DFT results

cubic SrTiO3 (Pm-3m) doped with Nb on 12.5% of the Ti sites (2.1×10²¹ cm⁻³), neutral dopants in a periodic supercell, undoped r2SCAN lattice parameters, without SOC by TASK on r²SCAN geometries (remark: not checked against measurements; forms that distort the whole host were lower) -> M_rms·V_cell for dopant scattering of electrons (q = 0.80 Å⁻¹, states 0.09 eV from Ec) 38 eV Å³
3C-SiC, boron atom occupying a carbon lattice site, μ_tot(q = +1) = 2 μB, μ_tot(q = 0) = 1 μB by r²SCAN (remark: one charge would lose its carrier to a band; from an extrapolated curve; such values missed their lab check) -> Franck–Condon shift dFC in charge state +1, from the geometry of charge state 0 0.13 eV, Huang-Rhys parameter for charge state +1, from the relaxed geometry of charge state 0 1.9
InP [F-43m], Fe on In's site at the antiphase boundary on (110), after sliding sideways from the ideal structure, charge 0 by HSE06 on r²SCAN geometries (remark: not checked against measurements; the reference site may not be converged; the guest's magnetic state differs between sites) -> E_seg at the site nearest the fault plane, negative for binding -0.112 eV, segregation energy on the site near the fault that is lowest in r2SCAN but not in this method, negative if bound -0.019 eV
ordered Hf0.5Zr0.5O2 [Pc, #7], rhodium atom occupying a hafnium lattice site, polar orthorhombic phase, Hf and Zr in alternate (001) planes, charge +1, spin 1, about C1 symmetry, nucleus: Zr with 7 O at 2.03 to 2.33 Å, 3.4 Å from the atom with the most spin by r²SCAN on HSE06 geometries (remark: hardly checked against measurements for such a metal; the isotropic part lacks core polarization; in a test radical the isotropic part was over 25% off the all-electron value) -> Zr-91 spin-dipolar hyperfine constant A_dip (A∥ = A_iso + 2A_dip) -0.74 MHz
hydroxylated (-111) face of monoclinic-phase HfO2 with singly coordinated OH at 2.3 nm⁻² and bridging OH at 2.3 nm⁻², band of the bend of OH bonded to two Hf (the 2nd highest in wavenumber of 3 such; one mode per cell) at the reacting site after the step O-H* + Si2Cl6 → O-Si(SiCl3)Cl2* + HCl (SiCl3 = trichlorosilyl), cell area 1.3 nm² by r²SCAN+rVV10 (remark: such values missed their lab check in r2SCAN+rVV10; the product may have lower forms) -> harmonic frequency ω 971 1/cm, ν̃_harm with H replaced by ²H 707 1/cm
orthorhombic PbZrO3 [Pbam, #55], rhenium atom occupying a lead lattice site, 4h Wyckoff site, 8 O neighbours, mean distance 2.73 Å by HSE -> nearest-neighbour Re–O distance, charge state -3 2.12 angstrom, displacement of Re from the lattice site in charge state -3 1.50 angstrom
amorphous Si2N2O with 1.7 NH2, 3.4 OH and 3.4 NH per nm², etch step (*NH)2(*O)Si(OH) + H2O(g) + H2O(g) → (*NH)2Si(OH)2 + *OH + H2O(g) (H2O breaking the Si-O back bond, with a second H2O as the proton's relay), at the Si that starts bonded to O at 1.62, O at 1.66, N at 1.70 and N at 1.73 Å, whose 1.66 Å bond breaks, 1.18 nm² cell by RPBE//r²SCAN+rVV10 (remark: not checked against measurements; its edge-sharing tetrahedra may be unusually reactive; one patch of a glass that a learned potential made; one site of one small amorphous model; the surface is metastable, as it has a lower form) -> overall reaction energy (isolated reactants to isolated products) -0.11 eV, reaction energy from separated reactants to adsorbed products -0.22 eV, energy required to desorb the volatile reaction product 0.11 eV
a-In–Ga–Zn–O with cation ratio In:Ga:Zn = 4:1:1, In atom (bonded to 6 O; 3.62 Å from the defect) at an O vacancy (charge +2; the missing O was bonded to 3 In; nearest metals In at 2.3 Å, In at 2.4 Å, In at 2.8 Å, In at 3.6 Å and In at 3.6 Å) by HSE06 on r²SCAN geometries (remark: such values missed their lab check, which had only other elements; a learned potential made the glass; includes a lasting rearrangement of the glass) -> ¹¹⁵In NQCC (C_Q) 282 MHz
reaction WOCl4(g) + 2 Al(CH3)3(g) → W(s) + 2 Al(CH3)Cl2(g) + CO(g) + 3 CH4(g) by RPBE//rev-vdW-DF2 (remark: this method missed its lab check, putting depositions too far uphill) -> electronic contribution to the reaction energy -3.12 eV, reaction free energy at 200 °C with each gas at 1 bar -4.80 eV, reaction free energy at 300 °C with each gas at 1 bar -5.14 eV, reaction free energy at 400 °C with each gas at 1 bar -5.47 eV
short-circuited NbN(111)/Al0.86Sc0.14N(0001)/NbN(111) capacitor with a wurtzite film and Nb-terminated electrodes, monodomain ordered-alloy ferroelectric (zigzag minority-cation chains) 8 cation layers thick, B1 NbN constrained to its in-plane lattice, abrupt interfaces by LDA on r²SCAN+rVV10 geometries (remark: not checked against measurements) -> electric field across the film thickness (negative when opposing the polarisation) 5.0 MV/cm
a 5-layer stack of MoSe2 in AbA BcB CaC BcB AbA stacking, sites lettered from the bottom, anions in capitals by r²SCAN+rVV10 (remark: not checked against measurements) -> atom-averaged electrostatic potential of layer 2 minus that of layer 1 (counting from the bottom) -40.6 mV, upward e⁻ transfer (layer 1 → layer 2) 1.42 ×10¹² cm⁻², atom-averaged electrostatic potential of layer 3 minus that of layer 2 (counting from the bottom) -47.6 mV, upward e⁻ transfer (layer 2 → layer 3) 1.52 ×10¹² cm⁻², atom-averaged electrostatic potential of layer 4 minus that of layer 3 (counting from the bottom) 47.6 mV, upward e⁻ transfer (layer 3 → layer 4) -1.52 ×10¹² cm⁻²
α-Al2O3 [R-3c, #167], nitrogen atom occupying an oxygen lattice site paired with a gallium atom occupying an aluminum lattice site, charge +2, spin 1/2, about C1 symmetry, nucleus: Al with 6 O at 1.84 to 2.04 Å, 2.88 Å from the atom with the most spin by r²SCAN on HSE06 geometries -> quadrupole coupling constant CQ(²⁷Al) 5.93 MHz, local spin population from Voronoi analysis 0.009 electrons
the reaction cyclo[CCCCHCHCH]* → CCHCHCHCC* on Rh(100) by optB88-vdW//rev-vdW-DF2 (remark: the same calculation in rev-vdW-DF2 missed its lab check) -> forward barrier Ea,fwd, referenced to the adsorbed reactant 0.81 eV
Ti monomer on Pt(100) by RPBE (remark: the same calculation in r2SCAN+rVV10 missed its lab check on metal adatoms; the adatom is metastable, as it's lower once it enters or rearranges the surface) -> adatom adsorption energy, E_ads = E(slab+atom) − E(slab) − E(atom) -7.252 eV
monoclinic ZrO2 [P21/c], Nb on Zr's site next to Sc on Zr's site, charge +1, spin 1/2, about C1 symmetry, nucleus: O with 2 Zr at 2.05 Å and 1 Sc at 2.14 Å, 2.7 Å from the atom with the most spin by r²SCAN on HSE06 geometries (remark: a lower, rearranged state exists) -> oxygen-17 quadrupole coupling constant (QCC) 1.15 MHz, local spin population from Voronoi analysis 0.071 electrons
one Ta_Ti substitutional defect at 0.2 Å depth under the TiN(100) surface by BEEF-vdW on rescaled rev-vdW-DF2 geometries (remark: the same calculation in rev-vdW-DF2 missed its lab check on pure metals) -> Ta-for-Ti substitution energy vs. solid tantalum and titanium 1.31 eV
gas-phase protolysis Mo(N(CH3)2)4 + CH3CH(CH3)OH → Mo(CH3CH(CH3)O)(N(CH3)2)3 + HN(CH3)2 by PW6B95-D3(BJ)//ωB97X-D3(BJ) (remark: the same calculation in ωB97M-V missed its lab check on transition metals' reaction enthalpies) -> ΔH of reaction at 298 K -25.4 kJ/mol
bare β-Si3N4(0001), reaction SiH(NMe2)3 → SiH(NMe2)2* + NMe2* (dissociative adsorption), 1.50 nm² supercell by r²SCAN+rVV10 (remark: charges from the smooth valence density) -> Bader net charge of the atoms supplied by the gas, at the transition state 0.06 e, combined Bader charge of the gas-phase-derived atoms in the adsorbed product state 0.05 e
amorphous In-Ga oxide (In:Ga = 1:2), O atom (bonded to 1 In and 3 Ga; 2.49 Å from the defect) at an O vacancy holding two H (charge 0; as two H on metals; the missing O was bonded to 1 In and 2 Ga; nearest metals Ga at 2.0 Å, Ga at 2.2 Å, In at 2.3 Å, Ga at 2.8 Å and Ga at 3.5 Å) by r²SCAN (remark: such values missed their lab check; a learned potential made the glass) -> ¹⁷O quadrupole coupling constant (C_Q) 1.52 MHz, η (EFG) 0.72
cubic OsAl [Pm-3m, #221] by r²SCAN -> formation energy -0.4 eV per atom [experiment: formation enthalpy = -77 kJ/mol, or -0.399 eV/atom (powder, direct synthesis calorimetry)]
hydroxylated (101) face of α-cristobalite SiO2 with 4.9 OH nm⁻² present as single silanols, band of the bend of OH bonded to Si (one mode per cell) at the reacting site before the step Hf-O-H* + InMe3 → Hf-O-InMe2* + CH4 (earlier: HfCl4 binds at O-H and loses Cl as HCl, then H2O replaces the grafted group's Cl with OH, releasing HCl (three times)), cell area 1.6 nm² by GGA-PBEsol (remark: not checked against measurements; rough, from few k-points) -> in-plane infrared intensity Ix + Iy per cell 41 km/mol
single Ne atom on freestanding graphene with one C monovacancy, at the TS for diffusion through the layer by RPBE-D3(0) on r²SCAN+rVV10 geometries (remark: a lower path may be missing) -> total m_spin 0.00 μ_B, largest counter-aligned local moment, magnitude within its PAW sphere 0.42 μ_B, maximum atomic magnetic moment, absolute value integrated over the PAW sphere 0.42 μ_B
Pd2Al3 [P-3m1], free-standing 1.05 nm thick (11-20) film, 5 atomic layers, 300 K, current along [0001] by PBEsol on rescaled r²SCAN geometries (remark: not checked against measurements) -> ballistic electrical conductance per unit width with a rigid -0.2 eV shift of the Fermi level 8.26 G₀/nm, ballistic electrical conductance per unit width with a rigid -0.1 eV shift of the Fermi level 7.58 G₀/nm, ballistic electrical conductance per unit width with a rigid +0.1 eV shift of the Fermi level 6.06 G₀/nm, ballistic electrical conductance per unit width with a rigid +0.2 eV shift of the Fermi level 6.06 G₀/nm
V2AlC [P63/mmc], Ca migration by the vacancy mechanism, on Al's site, paired with a vacancy of Al by optB86b-vdW on r²SCAN geometries (remark: not checked against measurements; an upper bound; activation energies built on it missed their lab check) -> Em in the (001) plane 0.68 eV, highest saddle-point energy for solute jumps, relative to the most stable solute–vacancy pair 0.11 eV
aqueous conversion of [Ce(CO3)(H2O)7]⁺ (capped square antiprismatic, doublet, ligand bound by 2 O) to [Ce(CO3)(H2O)6]⁺ (dodecahedral, doublet, ligand bound by 2 O), balanced by liquid water; ligand, in any protonation state: carbonate by ωB97M-V/SMD//B3LYP-D4 with no outer waters (remark: not checked against measurements) -> standard Gibbs energy change at 25 °C 0.1 kJ/mol
clean Ru(0001) surface, band of the in-plane vibration of H bonded to three Ru (the 3rd highest in wavenumber of 3 such; 2 modes per cell) at the reacting site after the step SiH2Cl* → SiH2* + Cl* (earlier: SiH2Cl2 dissociates at its bond to Cl), cell area 1.0 nm² by rev-vdW-DF2 (remark: not checked against measurements; two H had left the Si atom beforehand, which the equation doesn't show; the product may have lower forms) -> IR intensity per cell with the field normal to the surface 0.2 km/mol
GaN, lithium atom occupying a gallium lattice site paired with an iron atom occupying a gallium lattice site, charge -2, spin 5/2, about Cs symmetry, nucleus: Ga with 4 N at 1.88 to 1.98 Å, 3.15 Å from the atom with the most spin, mean of 2 alike by HSE (remark: the isotropic part lacks core polarization) -> gallium-69 hyperfine parameter along the principal axis of weakest coupling 4.71 MHz, intermediate-magnitude principal value of the ⁶⁹Ga hyperfine tensor 5.38 MHz, ⁶⁹Ga principal hyperfine coupling constant (largest in magnitude) 7.56 MHz
inward hopping of N at the Mo (111) facet, 5.8 N/nm² adlayer (3/cell), weakest-bound atom, subsurface ≤ 2.15 Å deep → 2.15–4.3 Å deep, most stable site of each range, rest on the surface by BEEF-vdW on rescaled rev-vdW-DF2 geometries (remark: not checked against measurements) -> overall classical barrier height (ZPE excluded) 1.49 eV
amorphous In-Ga-Zn oxide (In:Ga:Zn = 2:1:3), Zn atom (bonded to 4 O; to 5 O without the defect; 2.16 Å from the defect) at an O vacancy (charge 0; the missing O was bonded to 1 In and 3 Zn; nearest metals In at 1.4 Å, Zn at 1.9 Å, Zn at 2.0 Å, Zn at 2.2 Å and Zn at 3.2 Å) by r²SCAN (remark: not checked against measurements; a learned potential made the glass; with the core hole its sign may differ) -> initial-state ΔBE(Zn 1s) vs. the Zn mean in the defect-free film 0.54 eV, initial-state Zn 1s core-level binding energy shift relative to the same atom in the defect-free structure 0.59 eV
O vacancy near the amorphous Hf0.5Zr0.5O2/amorphous SiO2 interface, 5.4 Å into the amorphous SiO2 from interface 1, total charge 0, reaction: Si-Si + H2 → Si-H + H-Si by r²SCAN (remark: one path at one site in one model; the products have a lower arrangement; not checked against measurements) -> reverse energy barrier 1.74 eV, reaction energy 1.55 eV
2H-WS2, hydrogen interstitial paired with a vacancy on the tungsten sublattice, 2H polytype, at the measured lattice, charge 0, Cs symmetry, local vibrational mode: the 2nd highest of 3, a bend or wag of H across its bond to S by RPBE -> harmonic frequency ω 682 1/cm
monoclinic BiSbTe3 [P2/m, #10], copper atom occupying a bismuth lattice site, ordered alloy, elemental reference states for all atomic chemical potentials by r²SCAN+rVV10 with HSE06 band edges (remark: an unsure finite-size correction; not checked against measurements) -> defect formation energy with EF halfway between the VBM and CBM 0.72 eV, most stable charge state with the Fermi level at midgap -2 e